{"formula": "HfBi", "sg": "P63/mmc", "xc": "DFT (r2SCAN)", "density [g/cm³]": 12.35, "mean distance to the nearest neighbour [Å]": 2.952, "lattice constant a [Å]": 4.232, "lattice constant c [Å]": 13.43, "mean distance from the Bi site to its 6 nearest neighbours [Å]": 2.965}
{"formula": "VSc2AsO8", "sg": "I-4", "xc": "DFT (r2SCAN)", "density [g/cm³]": 4.563, "mean distance to the nearest neighbour [Å]": 1.799, "lattice constant a [Å]": 4.844, "lattice constant c [Å]": 10.67, "mean distance from the Sc site to its 8 nearest neighbours [Å]": 2.233}
{"formula": "GaCdSiN3", "sg": "Cc", "xc": "DFT (r2SCAN)", "density [g/cm³]": 5.947, "mean distance to the nearest neighbour [Å]": 1.856, "lattice constant a [Å]": 9.743, "lattice constant b [Å]": 5.642, "lattice constant c [Å]": 5.125, "β of the conventional cell [°]": 90.02}
{"formula": "barium orthovanadate", "sg": "R-3m", "lab value": "density = 5.14 g/cm³, a = 5.762, c = 21.287 Å (diffraction)", "xc": "DFT-PBEsol", "density [g/cm³]": 5.254, "mean distance to the nearest neighbour [Å]": 1.927, "lattice constant a [Å]": 5.748, "lattice constant c [Å]": 21.27, "mean distance from the Ba site to its first shell of neighbours [Å]": 2.830}
{"formula": "MgBeCd4Se6", "sg": "P3m1", "xc": "DFT (r2SCAN)", "density [g/cm³]": 4.986, "mean distance to the nearest neighbour [Å]": 2.537, "lattice constant a [Å]": 4.203, "lattice constant c [Å]": 20.82, "mean distance from the Cd site to its 4 nearest neighbours [Å]": 2.631}
{"formula": "OsRb3S4", "sg": "I4/mmm", "xc": "DFT-PBEsol", "density [g/cm³]": 4.233, "mean distance to the nearest neighbour [Å]": 2.656, "lattice constant a [Å]": 7.818, "lattice constant c [Å]": 7.379, "mean distance from the S site to its first shell of neighbours [Å]": 2.249}
{"formula": "Cd6Se5Te", "sg": "P-3m1", "xc": "DFT (r2SCAN)", "density [g/cm³]": 6.942, "mean distance to the nearest neighbour [Å]": 2.857, "lattice constant a [Å]": 4.060, "lattice constant c [Å]": 20.06, "mean distance from the Cd site to its 6 nearest neighbours [Å]": 2.880}
{"formula": "ordered Zn0.6Hg0.4S0.8Se0.2", "sg": "I-4m2", "xc": "hybrid DFT (HSE06)", "density [g/cm³]": 5.852, "mean distance to the nearest neighbour [Å]": 2.434, "lattice constant a [Å]": 3.984, "lattice constant c [Å]": 28.76, "mean distance from the Zn site to its 4 nearest neighbours [Å]": 2.373}
{"formula": "MgLi2SiS4", "sg": "C2", "xc": "DFT-PBEsol", "density [g/cm³]": 2.018, "mean distance to the nearest neighbour [Å]": 2.248}
{"formula": "ordered Mg0.5Cd0.25Zn0.25S", "sg": "P3m1", "case": "P3m1 configuration, 30% heteroatomic pairs", "xc": "hybrid DFT (HSE06)", "density [g/cm³]": 3.249, "mean distance to the nearest neighbour [Å]": 2.424, "lattice constant a [Å]": 4.003, "lattice constant c [Å]": 26.12}
{"formula": "La8AsP3Sb4", "sg": "I4/mmm", "xc": "DFT (r2SCAN)", "density [g/cm³]": 5.727, "mean distance to the nearest neighbour [Å]": 3.165, "lattice constant a [Å]": 8.976, "lattice constant c [Å]": 12.71, "mean distance from the La site to its 6 nearest neighbours [Å]": 3.175}
{"formula": "GaSCl", "sg": "P3m1", "xc": "HSE06+D3", "density [g/cm³]": 3.150, "mean distance to the nearest neighbour [Å]": 2.186, "lattice constant a [Å]": 3.643, "lattice constant c [Å]": 6.296, "shortest distance from Ga to another atom [Å]": 2.118}
{"formula": "Cd6HgS7", "sg": "R3m", "xc": "hybrid DFT (HSE06)", "density [g/cm³]": 5.090, "mean distance to the nearest neighbour [Å]": 2.552, "lattice constant a [Å]": 4.172, "lattice constant c [Å]": 71.39, "mean distance from the Hg site to its 4 nearest neighbours [Å]": 2.562}
{"formula": "Rh3Mn2Ge", "sg": "P6_3/mmc", "xc": "DFT (r2SCAN)", "remark": "not the ground state", "density [g/cm³]": 8.993, "mean distance to the nearest neighbour [Å]": 2.533, "lattice constant a [Å]": 5.319, "lattice constant c [Å]": 7.403, "mean distance from the Rh site to its 12 nearest neighbours [Å]": 2.751}
{"formula": "ordered PbSe0.5Te0.5", "sg": "P3m1", "xc": "hybrid DFT (HSE06)", "density [g/cm³]": 6.412, "mean distance to the nearest neighbour [Å]": 3.000, "lattice constant a [Å]": 5.352, "lattice constant c [Å]": 6.483, "mean distance from the Pb site to its 4 nearest neighbours [Å]": 3.079}
{"formula": "lutetium oxysulphide", "sg": "P-3m1", "lab value": "density = 8.9 g/cm³, a = 3.69, c = 6.47 Å (hexagonal)", "xc": "DFT-PBEsol", "density [g/cm³]": 9.089, "mean distance to the nearest neighbour [Å]": 2.320, "lattice constant a [Å]": 3.684, "lattice constant c [Å]": 6.436, "mean distance from the Lu site to its 4 nearest neighbours [Å]": 2.211}
{"formula": "Ti3PtS8", "sg": "P-3m1", "xc": "HSE06+D3", "density [g/cm³]": 4.231, "mean distance to the nearest neighbour [Å]": 2.400, "lattice constant a [Å]": 3.428, "lattice constant c [Å]": 22.96, "mean distance from the Ti site to its 6 nearest neighbours [Å]": 2.416}
{"formula": "dibarium trisilicate", "sg": "C2/m", "lab value": "Ba2Si3O8 (phase not stated): density = 3.93 g/cm³ (given as specific gravity)", "xc": "hybrid DFT (HSE06)", "density [g/cm³]": 4.570, "mean distance to the nearest neighbour [Å]": 1.765, "lattice constant a [Å]": 12.08, "lattice constant b [Å]": 6.612, "lattice constant c [Å]": 4.736, "β of the conventional cell [°]": 110.7}
{"formula": "Pt2Ni2CoRh", "sg": "Cm", "xc": "DFT-PBEsol", "density [g/cm³]": 14.56, "mean distance to the nearest neighbour [Å]": 2.501, "lattice constant a [Å]": 9.865, "lattice constant b [Å]": 2.662, "lattice constant c [Å]": 6.023, "β of the conventional cell [°]": 105.1}
{"formula": "RbKZnSe", "sg": "F-43m", "xc": "DFT-PBEsol", "density [g/cm³]": 3.552, "mean distance to the nearest neighbour [Å]": 3.443, "lattice constant a [Å]": 7.952, "mean distance from the Se site to its 8 nearest neighbours [Å]": 3.443}
{"formula": "RhLaCd2", "sg": "Cmcm", "xc": "DFT-PBEsol", "density [g/cm³]": 8.860, "lattice constant a [Å]": 4.127, "lattice constant b [Å]": 9.739, "mean distance from the Cd site to its 12 nearest neighbours [Å]": 3.166}
{"formula": "SiPd2", "sg": "I4/mmm", "lab value": "SiPd2 (hexagonal): density = 9.462 g/cm³ (large cell with 96 formula units, X-ray density)", "xc": "DFT-PBEsol", "density [g/cm³]": 9.674, "mean distance to the nearest neighbour [Å]": 2.494, "lattice constant a [Å]": 2.943, "lattice constant c [Å]": 9.552, "mean distance from the Si site to its 12 nearest neighbours [Å]": 2.644}
{"formula": "ZrMo2S8", "sg": "P-3m1", "xc": "r2SCAN+D3(BJ)", "density [g/cm³]": 3.237, "mean distance to the nearest neighbour [Å]": 2.199, "lattice constant a [Å]": 7.217, "lattice constant c [Å]": 6.136, "mean distance from the S site to its first shell of neighbours [Å]": 2.182}
{"formula": "CsTlIn2ICl3", "sg": "Pm", "xc": "DFT-PBEsol", "density [g/cm³]": 4.590, "mean distance to the nearest neighbour [Å]": 2.977, "lattice constant b [Å]": 4.522, "lattice constant c [Å]": 8.739, "β of the conventional cell [°]": 107.9, "mean distance from the Cs site to its 6 nearest neighbours [Å]": 3.500}